Computed values

Task: estimate the r2SCAN result for TaSrSe2 [P-6m2].
Answer: calculated VBM–CBM gap 0.00 eV

As measured, unstrained Nb2O5 (phase not stated) has a band gap of 3.4 eV (approximate).
Q: What does PBE give for orthorhombic niobium(V) oxide [Pmmn] (-3% biaxial strain in the (010) plane)?
A: The calculated VBM–CBM gap is 1.84 eV.

Measurements on Si0.5Ge0.5 (alloy, amorphous) find an optical gap of 1.45 eV (film, hydrogenated a-Si,Ge:H, about 50 at.% Ge, glow discharge, Tauc plot).
Task: estimate the HSEsol result for zinc-blende SiGe [F-43m] (+3.6% biaxial strain in the (110) plane, other dimensions held).
Answer: calculated VBM–CBM gap 0.90 eV

Task: estimate the r2SCAN result for tetragonal Nb3SrBa2O9 [P4/mmm].
Answer: calculated VBM–CBM gap 0.00 eV

Task: estimate the HSE06@PBE result for triclinic NaH2Sb3O9 [P-1].
Answer: calculated VBM–CBM gap 3.62 eV

Task: estimate the PBE result for hexagonal Ta3C2Si [P6_3/mmc].
Answer: calculated VBM–CBM gap 0.00 eV

Task: estimate the PBE+D3 result for Cd4SSeTe2 [Pm] (at 2 GPa).
Answer: calculated VBM–CBM gap 0.43 eV

Q: What does r²SCAN+rVV10 give for trigonal Ag3CsO2 [P-3m1] (-1.6% biaxial strain in the (0001) plane)?
A: The calculated VBM–CBM gap is 1.53 eV.

Task: estimate the PBE+D3(BJ) result for orthorhombic SiTiN2F2 [Cmmm].
Answer: calculated VBM–CBM gap 0.00 eV

Task: estimate the WC result for trigonal In8N5P3 [P3m1].
Answer: calculated VBM–CBM gap 0.00 eV

Q: What does PBEsol give for tetragonal CoRuSi2 [P4/mmm] (+1.5% biaxial strain in the (001) plane)?
A: The calculated VBM–CBM gap is 0.00 eV.

Q: What does PBEsol give for orthorhombic CoVSi [Pnma] (+1.12% shear strain between [001] and [010])?
A: The calculated VBM–CBM gap is 0.00 eV.

Experimentally, unstrained AgCl (Fm-3m) has a band gap of 3.2 eV (298 K).
Q: What does GW (G0W0 from PBE) give for rock-salt AgCl [Fm-3m] (-1.5% biaxial strain in the (110) plane)?
A: The calculated VBM–CBM gap is 2.05 eV.

Q: What does PBE give for a sheet of ordered Sb2Se1.5Te1.5 (+2.25% uniaxial strain along a shortest lattice vector)?
A: The calculated VBM–CBM gap is 0.46 eV.

Task: estimate the PBEsol result for tetragonal VTaO5 [I4mm] (remark: doubtful: the gap is so narrow that the bands may be crossed or inverted).
Answer: calculated VBM–CBM gap 0.13 eV

Q: What does GW (G0W0 from PBE) give for orthorhombic PbGeSSe [Pmc2_1] (-1.5% biaxial strain in the (010) plane)?
A: The calculated VBM–CBM gap is 0.81 eV.

Task: estimate the RPBE result for monoclinic HfSc2SiO7 [Cm].
Answer: calculated VBM–CBM gap 4.52 eV

Q: What does SCAN give for HfSn3O8 [P2/m]?
A: The calculated VBM–CBM gap is 2.21 eV.

Task: estimate the HSEsol result for Cu2InAlO4 [C2/m] (+1% uniaxial strain along [100]).
Answer: calculated VBM–CBM gap 2.32 eV

Q: What does GLLB-SC give for AuCuI2 [R3m] (at 1.5 GPa)?
A: The calculated VBM–CBM gap is 1.03 eV.

Task: estimate the HSE06@PBE result for monoclinic GeSi2O6 [C2].
Answer: calculated VBM–CBM gap 6.69 eV

In the lab, AlGaO3 (alloy, R-3c) shows a band gap of 6.45 eV (film, XPS energy-loss onset).
Task: estimate the LAK result for rhombohedral AlGaO3 [R3].
Answer: calculated VBM–CBM gap 4.95 eV

Q: What does LDA give for trigonal ordered SnS0.5Se1.5 [P3m1] (at 6 GPa)?
A: The calculated VBM–CBM gap is 0.00 eV.

Q: What does PBE+D3(BJ) give for monoclinic titanium(IV) chloride [P2/c] (on the lattice of HfCl4)?
A: The calculated VBM–CBM gap is 2.40 eV.